Compound  Symmetry  Case  Theory  Calculated energy band gap [eV]  lab value
(10-10)-oriented BiPd2 surface  P-62m  20.0 Å thick film  BEEF-vdW  0.00  bulk BiPd2 (phase not stated): band gap = 0 eV (a metal, no gap)
ilmenite-type MgGeO3  R-3  (10-11) surface, 4.1 Å film  GW (G0W0@r2SCAN)  5.81  bulk MgGeO3 (Pbca): optical gap = 5.68 eV (polycrystal, 295 K, diffuse reflectance)
(101)-oriented AgSr5Zn4 surface  P4/mmm  3.7 Å thick film  DFT-HSE06  0.00  -
NaTaN2  I-42d  (110) surface, 7.5 Å film  HISS  2.38  -
Se5Te  C2  -  HSE06@PBE  0.73  -
α-BiB3O6  C2  -  GW (G0W0@PBEsol)  5.82  band gap = 4.55 eV (single crystal)
(11-20)-oriented Lu2MgO6Ti surface  R-3  10.9 Å thick film  DFT-HSE06  5.00  -
H4IN  P4/nmm  sheet, 1L  r2SCAN+D3(BJ)  5.00  -
CaNiSi2  P6_3/mmc  -  HISS  0.00  -
ZrF4 (zirconium tetrafluoride)  Ccce  sheet, 1L  HSE06+D3  7.93  -
CuNi5Sb2  I4/mmm  -  SG4  0.00  -
(010)-oriented AuSbSn4 surface  C2/c  8.7 Å thick film  DFT-r2SCAN  0.00  -
BaCo2N2  -  (101) film, about 8 Å thick (on the ordered crystal's own axes)  DFT-PBEsol  0.00  -
AuCu2La4Ru  Pmm2  -  r2SCAN+SOC  0.00  -
Nb8Rh  I4/mmm  -  DFT (LDA)  0.00  -
(100)-oriented Ca2CuFeO3S surface  P4/nmm  5.6 Å thick film  DFT-PBEsol  0.00  -
(11-20)-oriented Co4Pd surface  R-3m  5.1 Å thick film  DFT-HSE06  0.00  -
GeMnNb2  Ama2  -  DFT-HSE06  0.00  -
(11-20)-oriented AgAlY surface  P-6m2  6.9 Å thick film  DFT-HSE06  0.00  -
(100)-oriented AlAsGa3P3 surface  Pmm2  9.7 Å thick film  DFT-HSE06  1.50  -
(001)-oriented wolframite-type indium vanadate surface  P2/c  7.4 Å thick film  DFT-HSE06  3.06  -
VRh  P4/mmm  (101) surface, 8.7 Å film  DFT-HSE06  0.00  -
Pd4PtRh  -  (001) film, slab thickness of about 13 Å, indexed in the ordered cell, Pd atoms nearest the surface replaced with Cu  DFT-HSE06  0.00  -
Fe2Ni7  P-31m  (0001) surface, 12.0 Å film  DFT-r2SCAN  0.00  -